Calculated properties

| Compound | Symmetry | System | experimental value | Theory | Remark | Result |
|---|---|---|---|---|---|---|
| trigonal SnPb3CGe3 | No. 156 | - | - | MS-B86bl | - | V/N 28 Å³ per atom |
| tetragonal NaAg4Cl5 | No. 139 | under uniaxial strain of +1.5% in the [001] direction, other dimensions fixed | - | HISS+SOC | - | calculated energy gap 3.3 eV |
| tetragonal GeSi3 | No. 122 | uniaxial strain ∥ [100]: -1.5% | - | DFT-PBEsol | - | energy difference ΔE with respect to the unstrained lattice 1.652 meV atom⁻¹; σ_uniaxial (tensile > 0) -1.688 GPa |
| hexagonal ZrPdSi | No. 189 | - | - | r2SCAN+rVV10 | - | near-Fermi-level density of states (DOS, window half-width ≈ 0.2 eV) 0.405 states/eV per atom |
| orthorhombic SrPb4S5 | No. 71 | - | - | DFT-r2SCAN | - | direction-averaged hole mass mh (harmonic mean) 0.232 m₀; maximum phonon frequency at Γ (simulation cell) 238.9 cm^-1 |
| AuCuGa | P3m1 | - | - | r2SCAN-L | - | near-Fermi-level density of states (DOS, window half-width ≈ 0.2 eV) 0.325 states/eV per atom; average electron speed at the Fermi level 8.560 10⁵ m/s |
| cubic LiTaIrAl | No. 216 | (001) in-plane biaxial strain of +1.5% | - | DFT-r2SCAN | - | V/N 15 Å³ per atom |
| rhombohedral Mo2Co3Cu | No. 166 | - | - | DFT-r2SCAN | doubtful: the cells may be in different spin or electronic states, so their differences needn't come from the stated change | elastic modulus C33 359.6 GPa; elastic modulus C44 75.64 GPa |
| orthorhombic In2Al2P3Sb | No. 38 | - | - | DFT-PBEsol | - | formation energy -0.3 eV/atom |
| HfTi2InB | P4/mmm | - | - | DFT-PBEsol | - | elastic modulus C33 321.7 GPa; elastic modulus C44 73.51 GPa; ħω_p (directional average) 3.151 eV; Drude ħω_p (ab-plane component) 3.090 eV; intraband plasma energy for polarisation parallel to the c axis 3.271 eV; directionally averaged resistivity–mean free path product 15.33 10⁻¹⁶ Ω m² |
| Mg2NiN2 | C2/m | - | - | PBEsol+DMFT | - | long-time d-shell moment in the paramagnet (maximum over sites) 0.066 Bohr magnetons; maximum equal-time d-shell moment 1.053 Bohr magnetons; quasi-particle mass in units of the bare band mass 1.259 |
| rhombohedral Co3PtGeSi3 | No. 146 | - | - | DFT-HSE06 | - | formation energy -0.2 eV/atom |
| orthorhombic GeSi5 | No. 44 | - | - | DFT-PBEsol | - | minimum optical phonon frequency ω_min at the Γ point (imaginary modes negative) 112.0 cm^-1; average lattice thermal conductivity at 300 K 52.41 W/(m·K); κl,avg (300 K, no isotope scattering) 57.08 W/(m·K) |
| tetragonal CdZnGe2Sb4 | No. 82 | - | - | PET-OMat-S (machine-learned potential) | without LO-TO splitting | maximum zone-center phonon frequency (no LO-TO splitting) 207 cm^-1 |
| tetragonal Ca2HfS4 | No. 139 | - | - | PET-OMat-S (machine-learned potential) | - | formation energy -1.7 eV/atom |
| orthorhombic CoNiAgIr | No. 25 | - | - | DFT-PBEsol | - | net magnetic moment μ 0.7 μB per atom |
| monoclinic InAlGaAs2Sb | No. 8 | - | - | PBEsol+D3(BJ) | doubtful: it includes the strain energy of another functional's geometry | formation energy -0.1 eV/atom |
| tetragonal AlP | No. 136 | - | AlP (F-43m): smallest direct gap 3.56 eV (300 K) | WC | - | calculated smallest valence-to-conduction band gap at the same k-point 1.762 eV |
| orthorhombic MoN | No. 62 | - | MoN (P63mc): volume 10.01 Å³/atom (diffraction) | r2SCAN+SOC | - | V/N 10 Å³ per atom |
| tetragonal HfNbZnIn | No. 99 | - | - | DFT-HSE06 | - | elastic Debye temperature θD 311.1 K |
| tetragonal MgZn2O3 | No. 119 | - | MgZn2O3 (alloy, P63mc): band gap 3.99 eV (film, optical transmission) | PBEsol+U | - | calculated smallest valence-to-conduction band gap at the same k-point 1.980 eV |
| SrRh2SiAs | I4mm | - | - | r2SCAN+rVV10 | - | V/N 18 Å³ per atom |
| LiSc2TaO6 | R3 | +1.5% biaxial strain in the (0001) plane | - | MACE-MPA-0 (machine-learned potential) | - | minimum optical phonon frequency ω_min at the Γ point (imaginary modes negative) 127.4 cm^-1 |
| orthorhombic W3Ta8Mo | No. 71 | pressure: 8 GPa | - | DFT-r2SCAN | - | minimum optical phonon frequency ω_min at the Γ point (imaginary modes negative) 106.8 cm^-1 |